formula	space group	case	experiment	theory	remark	result
trigonal BiSbS	#164	-	-	r2SCAN+rVV10	-	average volume per atom 28.6 Å^3/atom
(111)-oriented tetragonal VFe surface	#140	-	-	PBEsol	-	vacuum work function 4.36 eV
(100)-oriented orthorhombic NaOH surface	#57	-	-	r2SCAN	-	valence band maximum below the vacuum level 4.74 eV
zinc-blende CdS	#216	start: HSE06	band gap = 2.4 eV (sphalerite)	G0W0@HSE06	-	smallest direct quasiparticle gap from G0W0 on top of HSE06 2.62 eV; excess of the smallest direct quasiparticle bandgap over the fundamental one in one-shot GW from HSE06 0.00 eV
tetragonal Be<sub>2</sub>PCl	#122	-	-	HSE06	-	theoretical electronic band gap 3.24 eV
W3Ru3Cd	Cm	-	-	r2SCAN	-	E<sub>form</sub> 0.03 eV per atom
rock-salt YN	Fm-3m	-	band gap = 1.5 eV	r2SCAN	-	theoretical electronic band gap 0.59 eV
monoclinic ordered Mg<sub>2.5</sub>Zn<sub>0.5</sub>Ti<sub>2</sub>VN<sub>6</sub>	#12	-	-	r2SCAN	-	average volume per atom 9.7 Å^3/atom
GeRu2O5	Pmn21	-	-	r2SCAN	-	E<sub>form</sub> -1.29 eV per atom
rhombohedral KTiTe<sub>2</sub>	#166	-	-	r2SCAN	the magnetic order is undecided	net magnetic moment μ 0.00 μ_B/atom
tetragonal ZnIn<sub>2</sub>S<sub>4</sub>	#82	-	ZnIn2S4 (P63mc): band gap = 2.46 eV (powder, diffuse reflectance)	r2SCAN	-	theoretical electronic band gap 2.07 eV
(011)-oriented monoclinic ordered Sn<sub>0.5</sub>Ge<sub>0.5</sub> surface	#11	-	-	r2SCAN	-	vacuum work function 4.50 eV
triclinic In<sub>2</sub>Ge<sub>2</sub>Te<sub>5</sub>	#1	-	-	r2SCAN+rVV10	-	net magnetic moment μ 0.00 μ_B/atom
Fe2(S2)(SO4)2·22H2O	P-1	-	-	HSE06+D3	-	E<sub>form</sub> -1.12 eV per atom
orthorhombic ZrWO<sub>4</sub>	#44	-	-	r2SCAN	-	mass per unit volume 7.79 g/cm³; decomposition energy ΔE<sub>d</sub> (compound minus competing phases) 130 meV atom⁻¹; cohesive energy of the solid 6.96 eV per atom; D(E<sub>F</sub>) 0.07 per eV per atom
monoclinic NaV<sub>3</sub>O<sub>6</sub>	#14	-	-	r2SCAN	-	rigidity modulus 82 GPa; elastic modulus 209 GPa
Co6InN3	Cmmm	-	-	r2SCAN	the magnetic order is undecided	maximum local magnetic moment 1.95 μB; saturation magnetic polarisation J<sub>s</sub> 0.78 T; absolute value of the spin polarization at E<sub>F</sub> 53 %; energy of the lowest non-ferromagnetic order relative to the ferromagnetic state 0.0 meV per magnetic atom
Ba2SrGe2	P21/c	-	-	r2SCAN	the magnetic order is undecided	maximum local magnetic moment 0.09 μB; saturation magnetic polarisation J<sub>s</sub> 0.01 T; absolute value of the spin polarization at E<sub>F</sub> 2 %
trigonal NaReSiO<sub>6</sub>	#149	-	-	r2SCAN	-	E<sub>form</sub> -2.09 eV per atom
tetragonal Cu<sub>5</sub>AgP<sub>2</sub>	#129	-	-	r2SCAN+rVV10	-	net magnetic moment μ 0.00 μ_B/atom
orthorhombic In<sub>2</sub>SnO<sub>2</sub>	#63	-	-	r2SCAN+rVV10	-	average volume per atom 18.7 Å^3/atom
monoclinic Ag<sub>4</sub>TeO<sub>5</sub>	#15	-	-	r2SCAN	-	E<sub>form</sub> -0.54 eV per atom
triclinic Sr<sub>3</sub>ZrO<sub>5</sub>	#1	-	-	r2SCAN	-	mass per unit volume 4.97 g/cm³; decomposition energy ΔE<sub>d</sub> (compound minus competing phases) 49 meV atom⁻¹; cohesive energy of the solid 6.08 eV per atom
orthorhombic SrInRhO<sub>4</sub>	#26	-	-	r2SCAN	-	E<sub>form</sub> -1.90 eV per atom